Simulation summary

Pb2NbSnSe6 (#123) by MACE-MPA-0 (machine-learned potential) (remark: without LO-TO splitting) → highest optical phonon frequency at Γ 256 cm^-1
Zr2GeO6 (#164) by PBE (remark: without LO-TO splitting) → highest optical phonon frequency at Γ 578 cm^-1
SiGeO4 (Cmmm) by LDA (remark: without LO-TO splitting) → highest optical phonon frequency at Γ 893 cm^-1
Mg3Cd (#221), under uniaxial strain of +2.4% in the [001] direction by RPBE (remark: without LO-TO splitting) → highest optical phonon frequency at Γ 243 cm^-1
CuGaSiO4 (Cc), +3% biaxial strain in the (001) plane, other dimensions held by PBE (remark: without LO-TO splitting) → highest optical phonon frequency at Γ 928 cm^-1
BaPbZr2S6 (#123) by MACE-MPA-0 (machine-learned potential) (remark: without LO-TO splitting) → highest optical phonon frequency at Γ 392 cm^-1
zinc silicon nitride (ZnSiN2) (#166) by PET-OMat-S (machine-learned potential) (remark: without LO-TO splitting) → highest optical phonon frequency at Γ 709 cm^-1
Ba3SrTe4 (#221), under uniaxial strain of -2% in the [110] direction by PBEsol (remark: without LO-TO splitting) → highest optical phonon frequency at Γ 115 cm^-1
Ni5CuAl6 (#65) by MACE-MPA-0 (machine-learned potential) (remark: without LO-TO splitting) → highest optical phonon frequency at Γ 344 cm^-1
SnSiO4 (#65) by RPBE (remark: without LO-TO splitting) → highest optical phonon frequency at Γ 783 cm^-1
TaGe (#216), at p = 4 GPa by PBEsol (remark: without LO-TO splitting) → highest optical phonon frequency at Γ 257 cm^-1
aluminium arsenide (AlAs), under uniaxial strain of +1.5% in the [001] direction by PBE+D3(BJ) (remark: without LO-TO splitting) → highest optical phonon frequency at Γ 359 cm^-1 [measured: unstrained AlAs (zinc blende, F-43m): highest zone-centre phonon 363 cm⁻¹ (Raman)]
ScGaAlN3 (I4mm) by PET-MAD-S 1.6+D3(BJ) (machine-learned potential) (remark: without LO-TO splitting) → highest optical phonon frequency at Γ 752 cm^-1
ScBN2 (#156) by PET-OMat-S (machine-learned potential) (remark: without LO-TO splitting) → highest optical phonon frequency at Γ 1050 cm^-1
GeSe, sheet by PBE (remark: without LO-TO splitting) → highest optical phonon frequency at Γ 237 cm^-1
Zn3S2Se (#156), biaxially strained by +2.4% in the (11-20) plane by PBE (remark: without LO-TO splitting) → highest optical phonon frequency at Γ 301 cm^-1
Cd2SSe (#186), in the unit cell of Hg2SSe by PBEsol (remark: without LO-TO splitting) → highest optical phonon frequency at Γ 274 cm^-1
HfSnN2F2 (P-4m2) by PBEsol (remark: without LO-TO splitting) → highest optical phonon frequency at Γ 604 cm^-1
HfZrN2 (#187), biaxially strained by -2.4% in the (0001) plane by PET-MAD-S 1.6 (machine-learned potential) (remark: without LO-TO splitting) → highest optical phonon frequency at Γ 670 cm^-1
CuSnO2, atomically thin sheet, biaxial in-plane strain ε = +0.75% by PBEsol (remark: without LO-TO splitting) → highest optical phonon frequency at Γ 555 cm^-1
cubic zinc monosulfide, strained +4.5% in shear between [110] and [001] by Stillinger-Weber (force field) (remark: without LO-TO splitting) → highest optical phonon frequency at Γ 475 cm^-1 [measured: unstrained ZnS (F-43m): highest zone-centre phonon 278 cm⁻¹ (at 16 K, by Raman scattering)]
CrCoF2Cl2 (#65) by MACE-MPA-0 (machine-learned potential) (remark: without LO-TO splitting) → highest optical phonon frequency at Γ 361 cm^-1
CoNi2Pd (#119) by EAM (force field) (remark: without LO-TO splitting) → highest optical phonon frequency at Γ 279 cm^-1
α2-trititanium aluminide by PBEsol (remark: without LO-TO splitting) → highest optical phonon frequency at Γ 323 cm^-1